{"compound": "Au1 Bi1 Na1 Rb1", "space_group": "Ama2", "method": "r2SCAN", "remark": "without LO-TO splitting", "highest Γ-point phonon frequency [cm^-1]": 151}
{"compound": "Ni2AuCu", "space_group": "P4/mmm", "method": "r2SCAN", "remark": "without LO-TO splitting", "highest Γ-point phonon frequency [cm^-1]": 248}
{"compound": "Ru1 Ta1 Ti1 W1", "space_group": "F-43m", "method": "PBEsol", "c44 [GPa]": 72.96, "VRH Poisson's ratio": 0.347, "aggregate compressional wave velocity VP [km s⁻¹]": 5.086, "polycrystalline transverse sound velocity [km s⁻¹]": 2.462, "ΘD (elastic) [K]": 331.9}
{"compound": "Hg1 Mg1 P4 Sn2", "space_group": "I-4", "method": "HSE06", "theoretical Eg^dir [eV]": 1.313}
{"compound": "alpha-stannous sulfide", "system": "-1% isotropic strain within the (100) plane", "method": "r2SCAN", "lowest q = 0 optical phonon frequency ν_opt (minus sign if imaginary) [cm^-1]": 36.92, "isotropic average of the lattice thermal conductivity tensor at room temperature [W m-1 K-1]": 2.753, "average lattice thermal conductivity of the isotopically pure crystal at room temperature [W m-1 K-1]": 2.828, "lab value": "unstrained SnS (Pnma): thermal conductivity = 2.42 W/(m K) (single crystal, 300 K, light flash and DSC)"}
{"compound": "Fe3 N1 Pt1", "space_group": "Pm-3m", "method": "TPSS", "ΔHf [eV/atom]": -0.15}
{"compound": "Ge3 O8 Sn1", "space_group": "Pmmm", "method": "PBEsol", "ΘD (elastic) [K]": 650.4}
{"compound": "Al2 La1 Y1", "space_group": "P4/mmm", "method": "HSE06", "remark": "doubtful", "mean Fermi speed [10⁵ m/s]": 5.529}
{"compound": "PdAl2Se4", "space_group": "I-42m", "method": "rMS-RPBEl", "density of states within about 0.2 eV of the Fermi energy [states/eV per atom]": 0.679}
{"compound": "Ge1 Rh2", "space_group": "P-62m", "method": "PBEsol", "lowest q = 0 optical phonon frequency ν_opt (minus sign if imaginary) [cm^-1]": -32.35}
{"compound": "Al2 As1 In2 N2 P1", "space_group": "Pmm2", "system": "+2% isotropic strain within the (100) plane", "method": "HISS", "theoretical band gap Eg [eV]": 0.00}
{"compound": "Al4 Ga1 In1 P6", "space_group": "P3m1", "method": "r2SCAN", "electron effective mass m* [m₀]": 0.39}
{"compound": "CaZrPbO5", "space_group": "P-1", "method": "r2SCAN+rVV10", "remark": "doubtful: it includes the strain energy of another functional's geometry", "ΔHf [eV/atom]": -2.64}
{"compound": "Br1 I2 Rb3", "space_group": "P-3m1", "method": "BLYP", "bulk elastic modulus [GPa]": 11}
{"compound": "Ag2 Ga1 In1 O4", "space_group": "Pnnm", "method": "r2SCAN", "remark": "without LO-TO splitting", "highest Γ-point phonon frequency [cm^-1]": 672}
{"compound": "KBC", "space_group": "P-6m2", "method": "MN12-SX", "theoretical band gap Eg [eV]": 0.61}